We ran GW (G0W0@PBE) on Ag1 Rb1 S1 (P4/nmm, No. 129) and found that its computed energy band gap is 1.45 eV.
When Nb1 O8 Ti1 Zr2 (I-4, No. 82) is calculated with SevenNet-0 (machine-learned potential), the lowest zone-centre optic mode frequency (negative when imaginary) is 18.94 cm⁻¹.
When Al4 As2 N1 P1 (R3m, No. 160) is calculated with PET-OMat-S (machine-learned potential) (remark: without LO-TO splitting), the highest-frequency Γ mode without LO–TO splitting is 666 cm⁻¹.
We ran PBE0@PBE on Ba4 Hf1 O6 (R-3c, No. 167) and found that its computed energy band gap is 5.37 eV.
We ran PET-OMat-S+D3(BJ) (machine-learned potential) on Bi1 Sc1 Se2 Te1 (R3m, No. 160) (remark: without LO-TO splitting) and found that its highest-frequency Γ mode without LO–TO splitting is 242 cm⁻¹.
We ran DFT-PBEsol on Si8C3Ge5 (Cm) and found that its mean density of states in a window of roughly ±0.4 eV centred on E$_{F}$ is 0.161 states/eV per atom.
When FePtNi2 (P4mm) is calculated with DFT-PBE, the net magnetic moment μ is 1.08 μB/atom.
Experiment gives ZnO (P63mc) an electron mass of 0.24 m_e (298 K). When zinc oxide (ZnO) (F-43m, No. 216) is calculated with DFT-PBEsol, the m$_{e}$* is 0.11 mₑ.
When Li2TaNbO6 (R3) (at 6 GPa) is calculated with DFT-PBEsol, the computed energy band gap is 3.64 eV.
Experiment gives PtCo (P4/mmm) a density of 15.5 g/cm³. We ran DFT-PBEsol on L11 PtCo (R-3m) (remark: not the ground state) and found that its density is 16.21 g/cm^3, its avg. NN distance r$_{NN}$ is 2.608 Å, its lattice parameter a is 2.673 Å, its c-axis length is 12.61 Å and its average distance from the Pt site to its 12 nearest neighbors is 2.640 Å.
When Bi1 I6 Na2 Rb1 (Fm-3m, No. 225) is calculated with DFT (r2SCAN), the computed energy band gap is 3.12 eV.
When Mo1 P2 Zr1 (Imm2, No. 44) (+1.5% uniaxial strain along [001]) is calculated with PBE+rVV10L, the volume per atom is 16.4 A^3/atom.
We ran HSE06@PBE on Cd2 Te3 Zn1 (P3m1, No. 156) and found that its computed energy band gap is 1.28 eV.
We ran HSE03 on a two-dimensional crystal of S6 Ti1 Zr2 (-2.4% uniaxial strain in its plane, at right angles to a shortest lattice vector) and found that its computed energy band gap is 0.99 eV.
When VCoSi (F-43m) (+3% biaxial strain in the (001) plane, other dimensions held) is calculated with DFT (r2SCAN) (remark: doubtful), the ε(0) is 42.7.
When Ba1 Ca1 Hf2 O6 (Fm-3m, No. 225) is calculated with DFT-PBEsol, the E$_{form}$ is -3.41 eV per atom.
We ran LAK on N2 Nb1 Ta1 (P-6, No. 174) (remark: doubtful) and found that its mean density of states in a window of roughly ±0.4 eV centred on E$_{F}$ is 0.113 states/eV per atom.
We ran DFT-PBE on Ba1 Hf2 O6 Sr1 (P4/mmm, No. 123) (+1% uniaxial strain along [110]) and found that its volume per atom is 14.5 A^3/atom.
We ran DFT-PBEsol on HfNbTi2O8 (C2/m) and found that its average distance from the Nb site to its 6 nearest neighbors is 1.998 Å.
In experiments on Ba2FeMoO6 (Fm-3m), the ordered moment is 4.1 μB (for Fe, give or take 0.1, at 10 K, by neutron diffraction, on a powder). We ran DFT-PBE on double perovskite Ba2FeMoO6 (Fm-3m) and found that its mean density of states in a window of roughly ±0.2 eV centred on E$_{F}$ is 0.210 states/eV per atom, its spin polarization ratio near the Fermi energy is -100 % and its maximum spin magnetic moment on a single atom is 3.713 Bohr magnetons.
We ran MACE-MPA-0+D3(BJ) (machine-learned potential) on Cd2SeTe (R3m) and found that its volume per atom is 31.9 A^3/atom.
When Mg3 O4 Zn1 (Cm, No. 8) is calculated with DFT-PBE, the computed energy band gap is 2.23 eV.
When Al5Sb4As (I-4) is calculated with PET-MAD-S 1.6+D3(BJ) (machine-learned potential), the lowest zone-centre optic mode frequency (negative when imaginary) is 80.89 cm⁻¹.
When B1 N2 Sc1 (P3m1, No. 156) is calculated with PET-OMat-S (machine-learned potential) (remark: without LO-TO splitting), the highest-frequency Γ mode without LO–TO splitting is 1066 cm⁻¹.
We ran DFT (r2SCAN) on hafnium titanate (HfTiO$_{4}$) (P-4m2, No. 115) and found that its lowest zone-centre optic mode frequency (negative when imaginary) is -138.8 cm⁻¹.
We ran HSE06@PBE on cesium strontium fluoride (CsSrF$_{3}$) (R-3c, No. 167) and found that its computed energy band gap is 8.67 eV.
When Ge5 N8 Si1 (Pm, No. 6) (-3% biaxial strain in the (010) plane, other dimensions held) is calculated with DFT-PBEsol, the m$_{e}$* is 0.33 mₑ.
We ran DFT-PBEsol on Hg2 Se1 Te1 (R3m, No. 160) and found that its volume per atom is 31.8 A^3/atom.
We ran DFT-PBEsol on α-quartz SiO2 (P3121) (+2.25% biaxial strain in the (0001) plane) (remark: doubtful) and found that its perpendicular strain ε$_{⊥}$ along the (0001) normal is -0.299 %.
When Al2 As1 P1 (P-4m2, No. 115) is calculated with DFT-PBE, the computed min. direct gap is 1.428 eV.
When Ag1 La1 O6 Ti2 (P4/mmm, No. 123) (+1.2% biaxial strain in the (001) plane) is calculated with PBEsol+U, the volume per atom is 12.0 A^3/atom.
When Ta1 W4 (R-3m, No. 166) is calculated with DFT-PBEsol, the E$_{form}$ is -0.08 eV per atom.